crystal & space group & system & theory & cell volume per atom [Å³ per atom] & experimental value \\
\hline
trigonal Sn2LaGe2 & P-3m1 & - & GGA-PBEsol & 25.9 & - \\
monoclinic VTiHfSi6 & Cm & - & r²SCAN & 14.2 & - \\
orthorhombic TaLaN2O & Pmc2_1 & - & r²SCAN & 13.3 & - \\
orthorhombic AlScY2N4 & Pmmm & - & r2SCAN+SOC & 12.6 & - \\
rhombohedral Rh3Y2Ge & R-3m & - & GGA-PBEsol & 17.2 & - \\
CsKRb2Na4Te4 & I4mm & - & MACE-MPA-0 (machine-learned potential) & 38.0 & - \\
tetragonal Mo2WTa3 & P4/mmm & - & r²SCAN & 16.7 & - \\
RuRh2 & P-3m1 & - & SCAN & 13.5 & - \\
KBaAs & F-43m & - & r2SCAN-L & 39.2 & - \\
monoclinic LaHTeSe & Pm & - & HSE & 27.5 & - \\
KNaAu2S2 & Amm2 & - & vdW-DF & 27.1 & - \\
Mg2ZnCdPt2O8 & Imm2 & - & AM05 & 11.6 & - \\
orthorhombic GaCu5 & Cmmm & - & HSEsol & 11.9 & - \\
SSe2 & P41212 & - & PET-OMat-S (machine-learned potential) & 28.3 & - \\
monoclinic Cd3Te2Se & Cm & - & HSE & 33.1 & - \\
titanite-type CaGe2O5 & C2/c & -3% uniaxial strain along [010] & rigid-ion Morse (force field) & 11.8 & unstrained CaGe2O5 (P1): volume 11.28 Å³/atom (diffraction) \\
tetragonal AlLi2BS4 & I-4 & - & MACE-MPA-0+D3(BJ) (machine-learned potential) & 16.8 & - \\
tetragonal AgCsCl2 & - & - & r²SCAN & 31.6 & AgCsCl2 (Cmcm): volume 29.84 Å³/atom (diffraction) \\
tetragonal Cs2O8IBr & I-4m2 & - & GGA-PBEsol & 21.1 & - \\
rhombohedral In2TeSe & R3m & - & PBEsol+D3 & 31.6 & - \\
cubic AlAgPtCu & F-43m & - & HSE & 14.8 & - \\
cubic ZnAu2Ti & Fm-3m & - & revTPSS & 15.8 & - \\
tetragonal Y2Sb & P4/nmm & - & SevenNet-l3i5 (machine-learned potential) & 28.4 & - \\
monoclinic HfLi2BaSe3S & Cm & - & r²SCAN & 26.6 & - \\
tetragonal RbKH2F4 & I422 & - & mBEEF & 14.8 & - \\
trigonal Pb2MgSe3 & P-3m1 & -2.4% biaxial strain in the (0001) plane & PET-OMat-S (machine-learned potential) & 26.2 & - \\
orthorhombic SrBaO4 & Cmmm & - & MACE-MPA-0+D3(BJ) (machine-learned potential) & 15.9 & - \\
triclinic InAuTe2 & P1 & +1.6% biaxial strain in the (001) plane & r2SCAN+SOC & 33.1 & - \\
triclinic CsSiS3 & P-1 & -0.75% uniaxial strain along [100] & GGA-PBEsol & 27.3 & - \\
tetragonal Pd2NiTi & P4/mmm & at 3 GPa & HSE & 13.4 & - \\
hexagonal PdLaP & P6_3/mmc & - & HSE & 20.9 & - \\
BP & P-6m2 & -1% uniaxial strain along [1-100] & rVV10 & 16.4 & unstrained BP (F-43m): volume 11.77 Å³/atom (diffraction) \\